Simulation summary

At the r2SCAN+U level, Ti2CrFe2O8 in Pc, #7 shows a V/N of 10.3 Å³/atom.

At the r2SCAN+rVV10 level, Si2P2S in Cmc21, #36 shows a V/N of 20.0 Å³/atom.

According to r2SCAN+rVV10, LiGe3N4 in Aea2, #41 has a V/N of 11.7 Å³/atom.

At the DFT (PBEsol) level, PbSc2C in R-3m, #166 shows a V/N of 18.3 Å³/atom.

According to r2SCAN+U, MnTe2O5 in P42/nbc, #133 has a V/N of 15.7 Å³/atom. In experiments on it, the volume is 15.85 Å³/atom (diffraction).

According to DFT (PBEsol), LiSr2AlSn2 in Ibam has a V/N of 27.4 Å³/atom.

At the r2SCAN+rVV10 level, Zn2CdI6 in Fdd2, #43 shows a V/N of 41.9 Å³/atom.

At the DFT (r2SCAN) level, Al8SiSb6Te in F-43m shows a V/N of 28.7 Å³/atom.

At the r2SCAN+rVV10 level, ZnMg2As2 in Fdd2, #43 shows a V/N of 20.9 Å³/atom.

According to DFT (r2SCAN), PdSi3P4 in I-42m has a V/N of 18.3 Å³/atom.

According to DFT (r2SCAN), MgCs2Cl4 in Pnma, #62 has a V/N of 35.0 Å³/atom. In experiments on it, the volume is 34.72 Å³/atom (diffraction).

According to r2SCAN+U, BaNi4O8 in P-3m1 has a V/N of 13.2 Å³/atom.

At the DFT (r2SCAN) level, half-Heusler CoTaSb shows a V/N of 17.4 Å³/atom.

At the DFT (r2SCAN) level, ThSi2-type YSi2 in I41/amd, #141 shows a V/N of 19.2 Å³/atom. Experimentally, YSi2 (P6/mmm) has a volume of 17.71 Å³/atom (diffraction).

According to r2SCAN+rVV10, SnSr3I2 in C2/m, #12 has a V/N of 40.3 Å³/atom.

According to r2SCAN+rVV10, RbCuTeS3 in Pmn21 has a V/N of 26.5 Å³/atom.

At the r2SCAN+rVV10 level, Bi2S3 in P-3m1, #164 shows a V/N of 26.5 Å³/atom. In experiments on Bi2S3 (Pnma), the volume is 25.11 Å³/atom (diffraction).

At the DFT (r2SCAN) level, Bi2Zn in P41212, #92 shows a V/N of 35.1 Å³/atom.

At the r2SCAN+rVV10 level, Be2CdTe3 in Cc, #9 shows a V/N of 25.8 Å³/atom.

According to DFT (r2SCAN), MgZnC in F-43m has a V/N of 12.1 Å³/atom.

At the r2SCAN+rVV10 level, AlZnCdHgCuTe5 in P1, #1 shows a V/N of 30.1 Å³/atom.

At the DFT (r2SCAN) level, ordered Ge0.75Si0.25O2 in P-4, #81 shows a V/N of 15.6 Å³/atom.

At the DFT (r2SCAN) level, Ti2BiKO6 in Pmm2, #25 shows a V/N of 13.1 Å³/atom.

At the r2SCAN+rVV10 level, PtRh3Y3LaSbTe3 in R3m, #160 shows a V/N of 23.6 Å³/atom.

At the r2SCAN+rVV10 level, Ga2Se5 in Pnn2 shows a V/N of 25.5 Å³/atom.

At the r2SCAN+rVV10 level, K3C4S in P-3m1, #164 shows a V/N of 24.7 Å³/atom.

At the HSEsol level, Au3Sc2Sb3 in Imm2, #44 shows a V/N of 24.0 Å³/atom.

At the DFT (r2SCAN) level, Y4SbTe3 in P-3m1 shows a V/N of 29.6 Å³/atom.

At the r2SCAN+D4 level, Bi2Ga5 in R-3m, #166 shows a V/N of 22.5 Å³/atom.

According to DFT (r2SCAN), Al6TaHf in I4mm, #107 has a V/N of 16.2 Å³/atom.

According to HSE06+D3, In4MgSe6 in P-3m1, #164 has a V/N of 26.8 Å³/atom.

According to DFT (r2SCAN), ScYNa2S4 in R-3m, #166 has a V/N of 21.4 Å³/atom.